Calculations on cubic NNi4 in Pm-3m, cubic (biaxially strained by -1.6% in the (001) plane) with OFR2 yield a volume of 9.8 Å³/atom.

Calculations on tetragonal Al2Mo3 in P4/mbm, tetragonal with PET-MAD-S 1.6 (machine-learned potential) yield a volume of 15.2 Å³/atom.

With HSE06, we obtain for tetragonal FeInRh2 in P4/mmm, tetragonal a volume of 15.0 Å³/atom.

With MS0, we obtain for monoclinic AlO4V in P2/c, monoclinic a volume of 9.1 Å³/atom.

Calculations on tetragonal PbSe2Sn in P4/mmm, tetragonal with SCAN0 yield a volume of 27.9 Å³/atom.

With MACE-MPA-0 (machine-learned potential), we obtain for KNaTa2O6 in Fm-3m a volume of 12.9 Å³/atom.

Calculations on L10 MnRh with OFR2 yield a volume of 13.5 Å³/atom. Experiment gives it a volume of 13.75 Å³/atom (diffraction).

With MS0, we obtain for orthorhombic AsCaCdSbSr in Cmc21, orthorhombic (+1% uniaxial strain parallel to [100]) a volume of 29.8 Å³/atom.

Calculations on MgCd2Hg2Te5 in Imm2 with PBEsol yield a volume of 34.1 Å³/atom.

With r2SCAN, we obtain for Cs2AgRhCl6 in P-3m1 a volume of 29.5 Å³/atom.

Calculations on YZrSb2 in C2/m with PBEsol yield a volume of 26.1 Å³/atom.

With SevenNet-0+D3(BJ) (machine-learned potential), we obtain for monoclinic InNa3O8P2 in C2/m, monoclinic a volume of 11.9 Å³/atom. Experimentally, InNa3O8P2 (P21/m) has a volume of 11.85 Å³/atom (diffraction).